formula, space group, case, measured, method, remark, result
ordered PdGe0.5Si0.5 (100), "P21, no. 4", 4.9 Å film, -, HSE06, -, density of states within about 0.2 eV of the Fermi level 0.184 states/eV per atom
Pt2CuGa, "I4/mmm, no. 139", -, -, PBEsol, without LO-TO splitting, highest zone-center phonon 216 cm-1
Nb4CrSi3, -, "(101)-oriented slab, about 9 Å thick, with V for the outermost Nb", -, PBEsol, -, work function 4.43 eV
LaRu2NiGa4, "R-3m, no. 166", -, -, PBEsol, -, density of states within about 0.2 eV of the Fermi level 0.562 states/eV per atom; shear modulus (Hill average) 53.13 GPa; Young's modulus (Hill average) 139.6 GPa; elastic constant C11 230.1 GPa; elastic constant C12 110.3 GPa; elastic constant C13 78.99 GPa
Sc2PdCu2, I4/mmm, -, -, r2SCAN+SOC, -, density of states within about 0.2 eV of the Fermi level 0.411 states/eV per atom
In3PAs2, "P-3m1, no. 164", "V(P)^0, 24-atom cell, from the pure elements", -, rMS-RPBEl, doubtful: it includes the strain energy of another functional's geometry, formation energy 0.21 eV
Pt2AuAg3, P-3m1, "(0001) surface, 7.1 Å film", -, GAM, doubtful: it includes the strain energy of another functional's geometry, surface energy 0.66 J/m2
LiSr4Fe3O12, "Im-3m, no. 229", "V(Sr)^0, 40-atom cell", -, HSE06, -, density of states within about 0.4 eV of the Fermi level 0.232 states/eV per atom; net spin moment of the cell 24.49 μB; largest spin moment on one atom 2.889 μB
FeNiCu2, P4mm, "(110) surface, 5.3 Å film", -, PBEsol+DMFT, -, largest lasting moment of a d shell in the paramagnet 2.742 μB; largest instantaneous moment of a d shell 2.869 μB
MgScPt, Pnma, "neutral Pt vacancy, 24-atom cell", -, r2SCAN-L, -, density of states within about 0.4 eV of the Fermi level 0.722 states/eV per atom
LaTaGe, -, "(100)-oriented slab, about 8 Å thick (on the ordered crystal's own axes), with Ce for the outermost La", -, PBEsol, -, work function 3.50 eV
ordered In0.25Ga0.75N, "R3m, no. 160", -, "In0.25Ga0.75N (alloy, wurtzite, P63mc): band gap = 2.71 eV (film, spectroscopic ellipsometry)", PBEsol, -, computed widest gap near the Fermi level 0.553 eV; computed gap between filled and empty levels 0.553 eV
NaNiO2 (100), "Pmmn, no. 59", 7.0 Å film, -, r2SCAN, -, density of states within about 0.2 eV of the Fermi level 0.274 states/eV per atom; spin polarisation near the Fermi level -64.74 %; largest spin moment on one atom 1.516 μB
UWC2 (001), "Pnma, no. 62", 11.0 Å film, -, PBEsol+SOC, doubtful: it includes the strain energy of another functional's geometry, surface energy 3.38 J/m2
K2Ag2GeS4, Fddd, "Rb-on-K substitution, 1 out of 8", -, HSE06, -, computed widest gap near the Fermi level 2.921 eV; computed gap between filled and empty levels 2.921 eV
BeCd4Te5, "Imm2, no. 44", -, -, r2SCAN+D3(BJ)+SOC, doubtful: it includes the strain energy of another functional's geometry, formation energy -0.47 eV/atom